Cu [Fm-3m] by r²SCAN -> V/N 11.4 Å³ per atom; vs experiment: volume 11.81 Å³/atom (diffraction)
CuAlGeTe₄ [I4̄] by r2SCAN+rVV10 -> V/N 29.1 Å³ per atom
IrTe2 [C2/m] by r2SCAN+rVV10 -> V/N 23.9 Å³ per atom; vs experiment: IrTe2 (C2): volume 23.77 Å³/atom (100 K, diffraction)
HfTi₄Bi₄ [I4/m] by r²SCAN -> V/N 24.4 Å³ per atom
Ba16Mn7CrO32 [C2/m] by r2SCANh -> V/N 14.5 Å³ per atom
BaCu₂Se₂ [I4/mmm] by r²SCAN -> V/N 21.5 Å³ per atom; vs experiment: volume 21.52 Å³/atom (diffraction)
Cu₂SiTe₃ [Imm2] by r2SCAN+rVV10 -> V/N 25.6 Å³ per atom
Pd₂Se [Pnma] by r²SCAN -> V/N 16.6 Å³ per atom
Y₂Te₅O₁₃ [P1̄] by HSE06 -> V/N 15.9 Å³ per atom
Ca₂GaSnN [P2₁/m] by r2SCAN+rVV10 -> V/N 22.1 Å³ per atom
CuInSiS₄ [I4̄] by r2SCANh -> V/N 21.8 Å³ per atom
lead orthogermanate [P4₂/mbc] by r2SCAN+rVV10 -> V/N 15.4 Å³ per atom
MgHg₂Se₂S [Cmc2₁] by HSE06 -> V/N 27.1 Å³ per atom
Mn₃WO₆ [R3̄] by r2SCAN+rVV10 -> V/N 11.6 Å³ per atom; vs experiment: volume 11.96 Å³/atom (diffraction)
MgZr₃C₂ [P6₃/mmc] by r²SCAN -> V/N 17.2 Å³ per atom
Ti₃TaC₂ [R3̄m] by r²SCAN -> V/N 13.4 Å³ per atom